Within DFT-HSE06, YPt2In (space group Fm-3m) (remark: doubtful: it includes the strain energy of another functional's geometry) is found to have a ΔE_f of -1.08 eV per atom.
Within DFT-r2SCAN, Ca2ScN3 (space group Immm) is found to have a D_calc of 3.374 g/cm^3, an average nearest-neighbor distance of 2.317 Å, an a-axis lattice constant of 3.345 Å, a unit cell dimension b of 4.793 Å, a length of lattice vector c of 10.26 Å and a mean distance d_avg of the 6 nearest atoms from the N site of 2.399 Å.
HfCu (space group P4/nmm) (on the lattice of HfPd) was studied in r2SCAN+rVV10, where its DOS within ~0.2 eV of E_F equals 0.534 states/eV per atom and its mean Fermi speed equals 4.460 10⁵ m/s.
Within r2SCAN+rVV10, BSe (space group R-3m) is found to have a frequency of the lowest Γ-point optical mode (negative values denote imaginary frequencies) of 131.9 cm⁻¹, an average κ_L at room temperature of 78.16 W/m-K, a lattice thermal conductivity perpendicular to the c axis at room temperature of 115.1 W/m-K, a lattice thermal conductivity κ_L along c at room temperature of 4.298 W/m-K and a mean phonon thermal conductivity κ_ph at room temperature, excluding phonon-isotope scattering of 162.4 W/m-K.
HfZr2TiN4 (space group Cmmm) was studied in DFT-HSE06, where its ΔE_f equals -1.78 eV per atom.
Al3B2As4Sb (space group R3m) was studied in N12, where its ΔE_f equals 0.10 eV per atom.
Nb8Ag (space group I4/mmm) (+0.5% biaxial strain in the (001) plane) was studied in r2SCAN+SOC, where its calculated electronic band gap equals 0.00 eV.
HfTaNb2C4 (space group Cmmm) was studied in SevenNet-l3i5 (machine-learned potential), where its bulk modulus B equals 293 GPa.
La2CoRh2Ni (space group C2/m) (-0.8% uniaxial strain along [010]) was studied in DFT-PBEsol, where its DOS within ~0.2 eV of E_F equals 0.771 states/eV per atom, its E_strain equals 0.420 meV atom⁻¹ and its uniaxial normal stress (compression negative) equals -1.087 GPa.
TaW2ReP4 (space group P-6m2) was studied in mBEEF, where its volume per atom equals 14.3 Å³/atom.
PbSnSSe (space group R3m) (at 1 GPa) was studied in DFT-HSE06 (remark: doubtful: the cell may not be fully relaxed), where its calculated electronic band gap equals 0.18 eV.
KSr2O6I (space group R-3) (+1.5% biaxial strain in the (11-20) plane) was studied in DFT-r2SCAN, where its zero-frequency electronic refractive index (directional average) equals 1.752.
Cs2MnCl5Br (space group I4mm) was studied in DFT-r2SCAN, where its calculated electronic band gap equals 1.14 eV.
Cs2KAc3Te6 (space group C2/m) was studied in PET-MAD-S 1.6 (machine-learned potential), where its ΔE_f equals -1.74 eV per atom.
Within DSH, Sr2AlNbO6 (space group Fm-3m) is found to have a calculated electronic band gap of 5.67 eV.
ZrTiSn2S2Se6 (space group Cm) was studied in HSE06+D3(BJ) (remark: doubtful: it includes the strain energy of another functional's geometry), where its mixing energy relative to TiSnSSe3 and ZrSnSSe3 in the P3m1 structure equals 2.308 meV atom⁻¹.
Within PET-OMAD-S (machine-learned potential), In2Te (space group Cmcm) (remark: without LO-TO splitting) is found to have a highest phonon wavenumber at q = 0 (without LO–TO splitting) of 115 cm⁻¹.
Within r2SCAN+rVV10, InN (space group P-6m2) is found to have a volume per atom of 12.9 Å³/atom. Experimentally, InN (P63mc) has a volume of 15.39 Å³/atom (diffraction).
Within vdW-DF2, RbNaMgZnAs2 (space group Pmm2) is found to have a volume per atom of 27.9 Å³/atom.
Within r2SCANh, ZnHgC4N4Se3S (space group P1) is found to have a volume per atom of 22.0 Å³/atom.
Within DFT-r2SCAN, CsRbLi2S2 (space group P4mm) is found to have a calculated electronic band gap of 3.35 eV.
Within rVV10, N2Se3O (space group Cc) is found to have a ΔE_f of 0.40 eV per atom.
BaPd2Ge (space group R-3m) was studied in DFT-r2SCAN, where its D_calc equals 7.476 g/cm^3, its average nearest-neighbor distance equals 2.764 Å, its a-axis lattice constant equals 4.406 Å, its length of lattice vector c equals 16.76 Å and its mean distance d_avg of the 6 nearest atoms from the Ge site equals 2.591 Å.
Within DFT-PBEsol, BeCd4SSe4 (space group Imm2) is found to have a volume per atom of 24.9 Å³/atom.